Computed values

formula	symmetry	system	experimental value	functional	remark	result
La8CoFe3Ti4Si4N12	P-42m	-	-	r2SCAN meta-GGA	-	largest atomic moment 2.14 μB; magnetisation 0.01 T; size of the spin polarisation at Fermi level 26 %
Rh(NO$_3$)$_3$	R$\bar{3}$c, No. 167	-	-	HSE06 hybrid DFT	-	net moment 0.00 μB/atom
BaMnIrO$_6$ (barium manganese iridium oxide)	P$\bar{3}$1c, No. 163	-	-	r2SCAN meta-GGA	-	largest atomic moment 2.41 μB; magnetisation 0.00 T; lead of parallel spins over the best other order -169.6 meV per magnetic atom
Cs$_{12}$GaGe$_4$NbS$_{18}$	Cm, No. 8	-	-	r2SCAN+rVV10	-	density 3.59 g/cm³; energy above competing phases 41 meV/atom; cohesive energy 3.74 eV/atom
V3O5	Cmc21	-	V3O5 (C2/c): volume 10.17 Å³/atom (diffraction)	r2SCAN+U	-	volume 11.2 Å³/atom
Co$_2$Pt$_8$Be$_7$Ga$_3$ intermetallic	Pmmm, No. 47	-	-	r2SCAN meta-GGA	the magnetic order is undecided	largest atomic moment 0.18 μB; magnetisation 0.00 T; size of the spin polarisation at Fermi level 0.00 %; lead of parallel spins over the best other order -1 meV per magnetic atom
Nb$_3$V$_2$Te$_4$ (niobium vanadium telluride)	P2/m, No. 10	double counting: fixed, bands: r2scan, kelvin: 600	-	r2SCAN+DMFT at 600 K with a fixed double counting	-	magnetic ions' share of the states at the poorer edge of the gap by DMFT, taken as 0 if there is no gap or a wide band sets it 0.00 %
Fe$_2$Co intermetallic	I4/mmm, No. 139	double counting: fixed, kelvin: 600	-	r2SCAN+DMFT at 600 K with a fixed double counting	-	magnetic ions' share of the states at the poorer edge of the gap by DMFT, taken as 0 if there is no gap or a wide band sets it 0.00 %
(112) CuAu-ordered Ga$_2$SbAs surface	-	-	-	r2SCAN+rVV10	-	surface energy 0.71 J/m2
TlAgF$_4$ (thallium silver fluoride)	P2$_1$/c, No. 14	-	-	HSE06 hybrid DFT	-	calculated least direct gap 1.20 eV; calculated band gap with spin-orbit coupling 1.16 eV
Cu$_3$As (tricopper arsenide)	C2/m, No. 12	no spin	Cu3As (P-3c1): volume 13.48 Å³/atom (diffraction)	r2SCAN+rVV10	-	volume 14.0 Å³/atom
NaGaAl$_2$As$_2$Se$_2$	P$\bar{4}$m2, No. 115	-	-	r2SCAN meta-GGA	-	density 3.81 g/cm³; energy above competing phases 34 meV/atom; cohesive energy 3.59 eV/atom